Calculated properties

When the (0001) face of β-Ge₃N₄ (7.7 Å thin film) is calculated with DFT (r2SCAN), the calculated band gap is 1.11 eV. When MgCd₃Se₂TeS (space group Pm) is calculated with HSE06@PBE, the calculated band gap is 1.67 eV. We ran HSE06@PBE on the (010) surface of CsO (space group Immm) (9.5 Å film) and found that its calculated band gap is 2.57 eV. When the (100) face of ordered Al₀.₅Ga₀.₅N (space group P4̄m2) (7.9 Å thin film) is calculated with DFT (PBEsol), the calculated band gap is 1.81 eV. We ran hybrid DFT (HSE06) on a 2D sheet of 3R-InSe (3-layer stack) and found that its calculated band gap is 1.47 eV. Experiment gives InSe (R3m) a band gap of 1.67 eV (nanostructure, 3 layers, 300 K, Photoluminescence). When PtPdSi (space group C2/m) is calculated with DFT (PBE), the calculated band gap is 0.00 eV. We ran HSE03 on Al₂In₂PAs₂Sb (space group Pmm2) and found that its calculated band gap is 0.96 eV. We ran r2SCAN+rVV10 on orthorhombic YNiO₃ perovskite and found that its calculated band gap is 0.00 eV. When a sheet of SnGeSb4Te8 (space group C2/m) (2 layers) is calculated with HSE06@PBE, the calculated band gap is 0.59 eV. When the (110) face of schiavinatoite (BNbO₄) (4.4 Å thin film) is calculated with DFT (PBEsol), the calculated band gap is 2.38 eV. We ran DFT (PBEsol) on BC8 C and found that its calculated band gap is 2.28 eV. In the lab, C (diamond, Fd-3m) shows a band gap of 5.4 eV (298 K). We ran DFT (r2SCAN) on wolframite InTaO₄ and found that its calculated band gap is 4.21 eV. When BiSI (space group Pnma) is calculated with HSE06@PBE, the calculated band gap is 2.59 eV. When it is measured, the band gap is 1.5 eV (powder, room-temperature diffuse reflectance). We ran PBE0@PBE on a (001)-oriented film of GeO₂ (around 11 Å in thickness) and found that its calculated band gap is 4.64 eV. When the (111) face of B32 LiZn (10.7 Å thin film) is calculated with DFT-LDA, the calculated band gap is 0.00 eV. When tetragonal BaSnF₄ is calculated with PBE+D3(BJ), the calculated band gap is 3.51 eV.